Crystal & Symmetry & System & Functional & Remark & Cell volume per atom [A^3/atom] & expt. \\
\hline
In$_{3}$Sb & Pmm2 & - & r²SCAN & - & 27.8 & - \\
W$_{2}$Mo & I4/mmm & - & SevenNet-0 (machine-learned potential) & - & 16.1 & - \\
KScHf$_{2}$O$_{6}$ & Amm2 & - & PBEsol & - & 13.7 & - \\
cobalt aluminide (CoAl) & R$\bar{3}$m & +1% (0001) biaxial strain & MEAM (force field) & doubtful: it relaxed to a cell whose proportions differ from the given one's by over 8% & 13.3 & - \\
B20 MnSi & P213 & -0.8% uniaxial strain along [111] & PET-OMat-S (machine-learned potential) & - & 11.5 & unstrained MnSi (P213): volume 11.82 Å³/atom (diffraction) \\
Ni$_{3}$Al$_{5}$ & P4/mmm & +1% (001) biaxial strain & PET-MAD-S 1.6 (machine-learned potential) & - & 12.8 & - \\
V2GeO4F2 & Pnma & - & PBEsol & - & 11.2 & volume 11.33 Å³/atom (diffraction) \\
AgY$_{3}$S$_{3}$TeSe & P$\bar{6}$ & - & PBEsol & - & 36.1 & - \\